Computed values

TaPd₃ intermetallic [Pmmn] / DFT (PBEsol) / mean atomic volume: 15.0 Å3/atom [experiment: TaPd3 (I4/mmm): volume = 15.01 Å³/atom (diffraction)]
Pb4 S1 Se2 Te1 [Cm], +2% axial strain along [001] at fixed cross-section / HSE06 hybrid DFT / lowest optical phonon frequency at Γ (imaginary shown as negative): 21.66 cm⁻¹
In2Ga2N3As [P3m1] / DFT-LDA / calculated electronic band gap: 0.00 eV
Re1 Se3 Te1 W1 [P3m1] / PBEsol+SOC / density of states within about 0.2 eV of the Fermi energy: 0.460 states/eV per atom
D022 VPd3 [I4/mmm] / DFT (PBEsol) (remark: without LO-TO splitting) / highest optical phonon frequency at Γ: 223 cm⁻¹
ordered As₂Se₁.₅Te₁.₅ [Cm], -1% isotropic strain within the (100) plane / GW (G0W0 from r²SCAN) / calculated lowest direct bandgap: 0.771 eV
cesium silver rhodium chloride (Cs₂AgRhCl₆) [P-3m1], +2% isotropic strain within the (10-10) plane / r2SCAN meta-GGA / mean atomic volume: 30.5 Å3/atom
gadolinium gallium oxide (GdGa₃O₆) [R3], +2.4% axial strain along [0001] at fixed cross-section / PBEsol+SOC / net spin moment: 0.70 μ_B/atom